Calculated properties

- α-lithium aluminium oxide, +1% biaxial strain in the (11-20) plane: GGA-PBEsol V/N 8.3 Å³ per atom [measured: unstrained LiAlO2 (P41212): volume = 10.43 Å³/atom (345 K, diffraction)]
- cubic strontium zirconium trioxide (space group Pm-3m), at 5 GPa, started as Pm-3m: GGA-PBE V/N 14.0 Å³ per atom [measured: SrZrO3 (Pnma) at ambient pressure: volume = 13.79 Å³/atom (diffraction)]
- GeO4Si (space group P321), +1% biaxial strain in the (0001) plane: GGA-PBEsol V/N 17.0 Å³ per atom
- O6Pb2TaTi (space group Fm-3m): MACE-MPA-0 (machine-learned potential) V/N 13.3 Å³ per atom
- C6Si5Sn (space group P3m1), -3.6% biaxial strain in the (10-10) plane: MACE-MPA-0 (machine-learned potential) V/N 10.8 Å³ per atom
- Hf2TiVN4 (space group P2/m), -1.6% biaxial strain in the (001) plane: GGA-PBE V/N 10.4 Å³ per atom
- HgGeSeTe (space group P4/mmm): LDA V/N 24.1 Å³ per atom
- NbO2SeSr (space group P4/mmm), at 5 GPa: LDA V/N 16.1 Å³ per atom
- C2HfTi (space group Pmmn): GGA-PBEsol V/N 11.1 Å³ per atom
- strontium hafnium oxide (space group R3m), at 5 GPa: GGA-PBEsol V/N 13.5 Å³ per atom
- PdNi3Ag2Sn2 (space group Pm), +1.5% biaxial strain in the (010) plane: SevenNet-0 (machine-learned potential) V/N 15.8 Å³ per atom
- A15 AuZr3, +1% biaxial strain in the (110) plane: PET-OMat-S (machine-learned potential) V/N 21.4 Å³ per atom [measured: unstrained AuZr3 (Pm-3n): volume = 20.64 Å³/atom (diffraction)]
- LiO5Ta2 (space group Cmcm): LDA V/N 13.4 Å³ per atom
- PtS4Sn (space group P2/m): PET-OMAD-S+D3(BJ) (machine-learned potential) V/N 18.5 Å³ per atom
- CaMgO2 (space group Ama2): GGA-PBE V/N 15.5 Å³ per atom
- F6FeKRu (space group Imma): PBE+U V/N 16.3 Å³ per atom
- Mg4SnGeSi2N8 (space group P1), -1% uniaxial strain along [001]: GGA-PBEsol V/N 11.7 Å³ per atom
- gallium monophosphide (space group R-3m): CHGNet 0.3.0 (machine-learned potential) V/N 21.0 Å³ per atom [measured: GaP (F-43m): volume = 20.24 Å³/atom (diffraction)]
- CuAu-ordered GaInSb2: PET-OMAD-S (machine-learned potential) V/N 31.5 Å³ per atom
- BN (space group Fmm2): LDA V/N 8.8 Å³ per atom [measured: BN (F-43m): volume = 5.91 Å³/atom (diffraction)]
- bismuth oxysulphide (space group I4/mmm): CHGNet 0.3.0 (machine-learned potential) V/N 18.2 Å³ per atom
- CoCsF4Li (space group P4/mmm): r²SCAN+rVV10 V/N 15.6 Å³ per atom
- β-silver bismuth diselenide, -2.4% biaxial strain in the (11-20) plane: SevenNet-0 (machine-learned potential) V/N 24.8 Å³ per atom [measured: unstrained AgBiSe2 (R-3m): volume = 24.77 Å³/atom (diffraction)]
- Al3O6Sc (space group R3): MACE-MPA-0+D3(BJ) (machine-learned potential) V/N 9.3 Å³ per atom
- Au3NbSSe3 (space group R3m): SevenNet-l3i5 (machine-learned potential) V/N 30.4 Å³ per atom
- MgO2Zn (space group C2): SevenNet-l3i5 (machine-learned potential) V/N 12.3 Å³ per atom
- Bi2Se (space group P-3m1): SevenNet-l3i5 (machine-learned potential) V/N 32.4 Å³ per atom
- Se2Sn3Te (space group I4/mmm), +2% biaxial strain in the (100) plane: GGA-PBEsol V/N 28.6 Å³ per atom
- Cd7MgSe3Te5 (space group Cm), -0.5% uniaxial strain along [010]: PET-OMAD-S (machine-learned potential) V/N 31.6 Å³ per atom
- Zn2SnGeO6 (space group R3), +3% biaxial strain in the (0001) plane: SevenNet-0 (machine-learned potential) V/N 11.2 Å³ per atom
- Pd2Si2Th (space group I4/mmm), +2.4% biaxial strain in the (001) plane: SevenNet-l3i5 (machine-learned potential) V/N 18.4 Å³ per atom
- PdPt3Si4 (space group Pmc2_1): GGA-PBEsol V/N 14.8 Å³ per atom